PdFeO2 (R-3m) by AM05 => near-Fermi-level density of states (DOS, window half-width ≈ 0.2 eV) 1.109 states/eV per atom, average Fermi velocity 1.535 10⁵ m/s, spin polarization near EF -58.13 %
MgSb2O6 (P-31m) by RPA@r2SCAN => heat of formation -1.91 eV per atom; vs experiment: MgSb2O6 (bystromite (tetragonal), P42/mnm): formation enthalpy -1743 kJ/mol (powder, 298.15 K, high-temperature oxide melt solution calorimetry)
Ru3Pt2Ni (C2/m) by PBEsol => near-Fermi-level density of states (DOS, window half-width ≈ 0.2 eV) 1.210 states/eV per atom, GH 163.3 GPa, VRH Young's modulus 415.7 GPa, Poisson's ratio (Hill) 0.273, longitudinal sound velocity vl (polycrystalline) 5.814 km/s, polycrystalline shear wave velocity 3.251 km/s
La3Ag3Si2Ge (P-62m), on the lattice of Gd3Ag3Si2Ge by r²SCAN => bulk modulus 118 GPa
W2Zr3N5 (P-6m2) by PET-OMat-S (machine-learned potential) (remark: without LO-TO splitting) => ω_max(Γ) 583 cm^-1
Ba2CaAu (Pmmn), -0.8% biaxial strain in the (100) plane by PBEsol => volume per atom 41.3 Å3/atom
CrTi2HfN4 (R3m) by MACE-MPA-0 (machine-learned potential) (remark: without LO-TO splitting) => ω_max(Γ) 546 cm^-1
Mn4NiC2As (P-6m2), +1.6% biaxial strain in the (11-20) plane by HSE06 => total magnetic moment per atom 1.45 μB/atom
TaPd8 (I4/mmm) by GFN1-xTB (tight binding) => lowest optical phonon frequency at Γ (imaginary shown as negative) 86.11 cm^-1
BaAl4 (I4/mmm), ε_biax = -1.5% in the (001) plane by r²SCAN => volume per atom 23.1 Å3/atom
C34H24S2 (C2/c) by r2SCAN+D3(BJ) => calculated VBM–CBM gap 0.93 eV
Ga5Al3Se5S3 (P3m1), pressure: 6 GPa by HSE12 => calculated VBM–CBM gap 1.42 eV
Co3Pb (Cmcm) by PBEsol => calculated VBM–CBM gap 0.00 eV
YB6 (Pm-3m), +3% [111] uniaxial strain by AM05 => near-Fermi-level density of states (DOS, window half-width ≈ 0.2 eV) 0.119 states/eV per atom
Hf3Sn (Pm-3n) by HSE06 => lowest optical phonon frequency at Γ (imaginary shown as negative) 67.51 cm^-1
In7Bi2 (P-31m) by HSE06 (remark: doubtful) => near-Fermi-level density of states (DOS, window half-width ≈ 0.2 eV) 0.434 states/eV per atom
Cd5OTe4 (I-4m2), -3.6% [001] uniaxial strain, lateral dimensions fixed by GW (G0W0 from r2SCAN) => calculated Eg^dir 1.488 eV
Li3GaN2 (Ia-3), -3% biaxial strain in the (110) plane, other dimensions held by PBEsol => electron effective mass 0.38 m0
IrMoO5 (Amm2), pressure: 2 GPa by PET-OMat-S (machine-learned potential) => volume per atom 13.2 Å3/atom
NaScAg2Cl6 (R3) by DD-r2SCANH => calculated Eg^dir 5.824 eV
RhCo2Ni9 (P4/mmm) by PBEsol => volume per atom 10.7 Å3/atom
ScVTa2O8 (P2), ε_biax = -1.5% in the (001) plane by PET-OMat-S (machine-learned potential) => volume per atom 11.5 Å3/atom
ordered Hf1.5Zr0.5C (Pm), +2% [010] uniaxial strain by MN12-L => near-Fermi-level density of states (DOS, window half-width ≈ 0.2 eV) 0.539 states/eV per atom
Sc3Pd2Al4 (P-6), on the lattice of Sc3Pd2In4 by PBEsol => second-order elastic constant C33 83.00 GPa, second-order elastic constant C44 60.17 GPa, Poisson's ratio (Hill) 0.197, longitudinal sound velocity vl (polycrystalline) 5.187 km/s, polycrystalline shear wave velocity 3.188 km/s, Debye characteristic temperature from elastic data 386.7 K